According to HSE06, substitutional Rh on the Co site (RhCo) in AuCoS₂ in R3̄m, rhombohedral (site fraction 1/7) has a calculated maximum bandgap in the neighbourhood of the Fermi energy of 1.308 eV and a calculated highest occupied to lowest unoccupied eigenvalue gap of 1.308 eV.

According to r²SCAN, substitutional O on the S site (OS) in AuGaS₂ in R3̄m, rhombohedral (site fraction 1/14) has a calculated maximum bandgap in the neighbourhood of the Fermi energy of 1.081 eV and a calculated highest occupied to lowest unoccupied eigenvalue gap of 1.081 eV.

At the HSE06 level, SrAgP in P6₃/mmc, hexagonal shows a calculated maximum bandgap in the neighbourhood of the Fermi energy of 0.902 eV and a calculated highest occupied to lowest unoccupied eigenvalue gap of 0.902 eV.

At the HSE06 level, Te substituting for Sb (site 2 of 4) in Ga2Al3AsSb4 in P1 (1 in 12) shows a calculated maximum bandgap in the neighbourhood of the Fermi energy of 0.917 eV and a calculated highest occupied to lowest unoccupied eigenvalue gap of 0.000 eV.

According to MN15-L, substitutional Pt on the vanadium site (Pt(V)) in magnesium orthovanadate (Mg₃V₂O₈) in Cmce, orthorhombic (site fraction 1/4) has a calculated maximum bandgap in the neighbourhood of the Fermi energy of 1.527 eV and a calculated highest occupied to lowest unoccupied eigenvalue gap of 1.527 eV. In experiments on undoped Mg3V2O8 (Cmce), the optical gap is 3.85 eV (fundamental absorption boundary, optical absorption).

At the PBEsol+D3(BJ) level, a neutral Al-on-Ga antisite (next to 2 As and 2 P) in Ga4Al2P3As3 in Pm (24-atom cell) shows a calculated maximum bandgap in the neighbourhood of the Fermi energy of 1.154 eV and a calculated highest occupied to lowest unoccupied eigenvalue gap of 1.154 eV.

According to HSE06, Co substituting for Ag (site 2 of 3) in Ag4SiSe4 in Cm (1 in 16) has a calculated maximum bandgap in the neighbourhood of the Fermi energy of 0.803 eV, a calculated highest occupied to lowest unoccupied eigenvalue gap of 0.803 eV, a total spin moment m_s of the cell of 2 μ_B and a largest atomic spin magnetic moment of 1.842 μ_B.

According to HISS, substitutional Mn on the Si site (MnSi) in beta-silicon nitride (site fraction 1/18) has a calculated maximum bandgap in the neighbourhood of the Fermi energy of 2.449 eV, a calculated highest occupied to lowest unoccupied eigenvalue gap of 2.449 eV, a total spin moment m_s of the cell of 3 μ_B and a largest atomic spin magnetic moment of 2.571 μ_B. Experiment gives undoped Si3N4 (amorphous) a band gap of 5.0 eV (stoichiometric).

According to HSE06, substitutional Cl on the Se site (ClSe) (site 1 of 2) in Cd₅SSe₂Te₂ in Cm, monoclinic (site fraction 1/6) has a calculated maximum bandgap in the neighbourhood of the Fermi energy of 1.182 eV and a calculated highest occupied to lowest unoccupied eigenvalue gap of 0.000 eV.

According to HSE06, Ge substituting for Al in Ca3Al3Si2NbO14 in P321 (1 in 6) has a calculated maximum bandgap in the neighbourhood of the Fermi energy of 4.441 eV, a calculated highest occupied to lowest unoccupied eigenvalue gap of 0.484 eV, a total spin moment m_s of the cell of 1 μ_B and a largest atomic spin magnetic moment of 0.240 μ_B.

According to r²SCAN+D3(BJ), As substituting for Te in Cs2PdSeTe in Cm (1 in 7) has a calculated maximum bandgap in the neighbourhood of the Fermi energy of 0.591 eV and a calculated highest occupied to lowest unoccupied eigenvalue gap of 0.591 eV.

At the M06-SX level, substitutional Fe on the Ir site (FeIr) (site 1 of 2) in SrIr₂P₂ in P3₂, trigonal (site fraction 1/18) (remark: doubtful) shows a calculated maximum bandgap in the neighbourhood of the Fermi energy of 0.699 eV and a calculated highest occupied to lowest unoccupied eigenvalue gap of 0.699 eV.

According to DD-PBE0, a neutral vacant F site (VF) in Cs₂KMoF₆ in Fm3̄m, cubic (30 atoms/cell) has a calculated maximum bandgap in the neighbourhood of the Fermi energy of 3.963 eV, a calculated highest occupied to lowest unoccupied eigenvalue gap of 3.963 eV, a total spin moment m_s of the cell of 10 μ_B and a largest atomic spin magnetic moment of 2.281 μ_B.

At the HSE06 level, substitutional Ge on the N site (GeN) in BeCN₂ in I4̄2d, tetragonal (site fraction 1/24) shows a calculated maximum bandgap in the neighbourhood of the Fermi energy of 1.781 eV, a calculated highest occupied to lowest unoccupied eigenvalue gap of 1.781 eV, a total spin moment m_s of the cell of 1 μ_B and a largest atomic spin magnetic moment of 0.077 μ_B.

According to GW (G0W0 from r²SCAN), a neutral As vacancy (site 4 of 5) in GaAl5As5Sb in Pm (48-atom cell) has a calculated maximum bandgap in the neighbourhood of the Fermi energy of 0.396 eV and a calculated highest occupied to lowest unoccupied eigenvalue gap of 0.396 eV.

According to HSE06, Mo substituting for W (site 1 of 2) in Mg3WO6 in R-3 (1 in 4) has a calculated maximum bandgap in the neighbourhood of the Fermi energy of 4.093 eV and a calculated highest occupied to lowest unoccupied eigenvalue gap of 4.093 eV.

At the PBEsol level, ZnIn₂SnP₄ in I4̄2m, tetragonal shows a calculated maximum bandgap in the neighbourhood of the Fermi energy of 0.637 eV and a calculated highest occupied to lowest unoccupied eigenvalue gap of 0.637 eV.

According to GW (G0W0 from r²SCAN), a neutral vacant S site (VS) (site 1 of 4) in Ca₂GeS₄ in P2₁, monoclinic (28 atoms/cell) has a calculated maximum bandgap in the neighbourhood of the Fermi energy of 3.814 eV and a calculated highest occupied to lowest unoccupied eigenvalue gap of 3.814 eV.

According to PBEsol, a neutral vacant O site (VO) (next to 2 Si) in SnGeSi₂O₈ in P2/m, monoclinic (48 atoms/cell) has a calculated maximum bandgap in the neighbourhood of the Fermi energy of 2.739 eV and a calculated highest occupied to lowest unoccupied eigenvalue gap of 2.739 eV.

At the HSE06 level, S substituting for O (site 1 of 3) in Rb2NaMnO4 in P21/m (1 in 16) shows a calculated maximum bandgap in the neighbourhood of the Fermi energy of 3.036 eV, a calculated highest occupied to lowest unoccupied eigenvalue gap of 3.036 eV, a total spin moment m_s of the cell of 8 μ_B and a largest atomic spin magnetic moment of 1.659 μ_B.

According to r²SCAN, the neutral K self-interstitial (Kᵢ) in CsKSiH₆ in F4̄3m, cubic (72 atoms/cell) (remark: doubtful: the moment doesn't fit the electron count, so bands are partly filled on this k-mesh) has a calculated maximum bandgap in the neighbourhood of the Fermi energy of 2.524 eV and a calculated highest occupied to lowest unoccupied eigenvalue gap of 0.000 eV.

According to MN12-SX, a neutral vacant S site (VS) (site 1 of 2) in cadmium sulfide (CdS) in P6₃mc, hexagonal (32 atoms/cell) has a calculated maximum bandgap in the neighbourhood of the Fermi energy of 1.667 eV and a calculated highest occupied to lowest unoccupied eigenvalue gap of 1.667 eV. Experiment gives undoped CdS (sphalerite, F-43m) a band gap of 2.42 eV (298 K).

At the r²SCAN0 level, Li₆CuB₄O₁₀ in P1, triclinic (remark: doubtful) shows a calculated maximum bandgap in the neighbourhood of the Fermi energy of 5.749 eV.

According to r²SCANh, L-Mg₂NF has a calculated maximum bandgap in the neighbourhood of the Fermi energy of 3.620 eV and a calculated highest occupied to lowest unoccupied eigenvalue gap of 3.620 eV.

At the WC level, Ba2SiS4 in Ama2 shows a calculated maximum bandgap in the neighbourhood of the Fermi energy of 3.177 eV and a calculated highest occupied to lowest unoccupied eigenvalue gap of 3.177 eV.

At the r²SCAN+D3(BJ)-ATM level, InGaF₆ in P3̄1c, trigonal shows a calculated maximum bandgap in the neighbourhood of the Fermi energy of 5.451 eV and a calculated highest occupied to lowest unoccupied eigenvalue gap of 5.451 eV.

According to HISS, neutral interstitial O (Oᵢ) in Sn₃GeSi₂ in I4̄m2, tetragonal (30 atoms/cell) (remark: doubtful: the k-mesh, or the interpolation on it, may be too coarse) has a calculated maximum bandgap in the neighbourhood of the Fermi energy of 1.172 eV and a calculated highest occupied to lowest unoccupied eigenvalue gap of 1.172 eV.

At the PBEsol0 level, Ga₆SbAs₅ in P31m, trigonal shows a calculated maximum bandgap in the neighbourhood of the Fermi energy of 1.774 eV and a calculated highest occupied to lowest unoccupied eigenvalue gap of 1.774 eV.

According to GW (G0W0 from r²SCAN), substitutional Ge on the Si site (GeSi) (site 2 of 2) in 4H-silicon carbide (site fraction 1/16) has a calculated maximum bandgap in the neighbourhood of the Fermi energy of 3.160 eV and a calculated highest occupied to lowest unoccupied eigenvalue gap of 3.160 eV. Measurements on undoped SiC (4H, P63mc) find a band gap of 3.3 eV (indirect).

At the LDA level, K₇NbAs₄ in Pmn2₁, orthorhombic shows a calculated maximum bandgap in the neighbourhood of the Fermi energy of 1.047 eV and a calculated highest occupied to lowest unoccupied eigenvalue gap of 1.047 eV. Experiment gives K7NbAs4 (Pmn21) a band gap of 1.8 eV.

According to PBEsol, substitutional As on the O site (AsO) (2-fold site) in InSeO₃F in P2₁/m, monoclinic (site fraction 1/12) (remark: doubtful) has a calculated maximum bandgap in the neighbourhood of the Fermi energy of 1.063 eV.

At the HSE06 level, a neutral vacant O site (VO) (site 2 of 3) in KCr₃O₈ in P1̄, triclinic (36 atoms/cell) shows a calculated maximum bandgap in the neighbourhood of the Fermi energy of 1.925 eV, a calculated highest occupied to lowest unoccupied eigenvalue gap of 1.925 eV, a total spin moment m_s of the cell of 11 μ_B and a largest atomic spin magnetic moment of 2.514 μ_B.